Simulation summary

half-Heusler MgPtSb, -0.5% (110) biaxial strain by DFT-HSE06 => calculated band gap 0.0 eV
WCo8 [I4/mmm, no. 139] by DFT-PBEsol => crystal density 11.23 g/cm^3, mean nearest-neighbour distance 2.426 Å, unit cell dimension a 7.445 Å, c 3.497 Å, mean W-site bond distance (CN = 12) 2.511 Å
Li3PTeSe3 [Cm, no. 8], +0.75% (100) biaxial strain by DFT-r2SCAN => low-frequency dielectric constant 8
Ca2PbBr6 [C2/m, no. 12] by vdW-DF2 => min. optical phonon freq. at Γ (imag. as negative) 20.55 cm^-1
HfTiVN3 [P3m1], -0.8% biaxial strain in the (0001) plane by DFT-r2SCAN => volume per atom 10 A^3/atom
Cd2Al [Cmmm, no. 65], in the unit cell of Zn2Al by HISS => average DOS within approximately ±0.2 eV of the Fermi level 0.239 states/eV per atom
BiS2 [P21] by HSE06+D3(BJ) => calculated band gap 1.5 eV; vs experiment: BiS2 (monoclinic high-pressure phase, C2/m): band gap = 1.1 eV (powder, UV-Vis-NIR spectroscopy)
Ba2Au3Pb [Pmm2, no. 25] by DFT-PBEsol => average DOS within approximately ±0.2 eV of the Fermi level 0.500 states/eV per atom